First-principles data

According to r²SCAN, TlYTe4 [P4/nbm] has a volumetric mass density of 6.57 g/cm³, an energy relative to competing phases of 17 meV per atom and a cohesive energy of the solid of 3.37 eV/atom. At the rev-vdW-DF2 level, NaBi3O4Cl2 [Amm2] shows a theoretical E_gap of 2.4 eV. Measurements on NaBi3O4Cl2 (alloy, I4/mmm) find a band gap of 3.04 eV (UV-vis diffuse reflectance). At the r²SCAN level, a (211)-oriented Ca2PbGe2 surface [P4/mbm] shows a γ_surf of 0.7 J m⁻². At the Boltzmann equation in r²SCAN+rVV10, with Rb's mass set to 133 level, RbLiZnS2 [I-4m2] (temperature: 300, grain: 50, mass of: Rb, mass: 133.0) shows a relative coherence contribution to the lattice thermal conductivity at 300 K (BTE, r2SCAN, one element's mass changed) of 1.82 %, a relative weight of four-phonon processes in the scattering of heat-conducting phonons at 300 K after changing the mass of one atomic species (r2SCAN Boltzmann transport) of 16.2 %, a phonon MFP at 50% κL accumulation at 300 K from the r2SCAN BTE with the atomic mass of one element modified of 39.4 nm, a r2SCAN phonon thermal conductivity in the a direction at 300 K from Boltzmann transport theory with one element's mass artificially altered of 3.87 W m-1 K-1, a b-axis lattice thermal conductivity at 300 K (BTE, r2SCAN) with the atomic mass of one element changed of 3.87 W m-1 K-1 and a c-axis lattice thermal conductivity at 300 K from the Boltzmann transport equation in r2SCAN with the atomic mass of one element altered of 2.24 W m-1 K-1. According to r²SCAN, a (100)-oriented LiNb2O5 surface [Cmcm] has a γ_surf of 0.8 J m⁻². According to a photodiode's simulation (drift-diffusion, with HSE06's gap and AMSET on r²SCAN's bands), orthorhombic antiperovskite Ba3SiO has a photodiode cut-off frequency of 1.75 GHz, a bandwidth-efficiency product (BEP) of 1.75 GHz, a saturation current density J_sat of 181.1 A/cm² and a QE at 193 nm of 100 %. According to Meep, on r²SCAN, HfTaC2 [R-3m] has a 365 nm extinction ratio as a wire-grid polarizer of 27.9 dB and a wire-grid transmittance T at λ = 365 nm of 66 %. According to r²SCAN, Sr2Sn3O8 [P6_3mc] has a proportion of tin s states at the bottom of the conduction band of 24.5 %.